First-principles data

DFT-r2SCAN run on tetragonal CaLaSe₂ (space group P4/mmm), -0.75% biaxial strain in the (001) plane finished: density of states N(E) averaged over approximately EF ± 0.2 eV = 0.341 states/eV per atom, average vF = 7.117 10⁵ m/s, strain energy = 1.607 meV per atom, mean in-plane stress σ∥ (positive = tensile) = -1.287 GPa
vdW-DF2 run on monoclinic C₂₀H₁₂N₄S₄ (space group C2/c) finished: volume = 12 Å3/atom; vs observed: volume 11.37 Å³/atom (293 K, diffraction)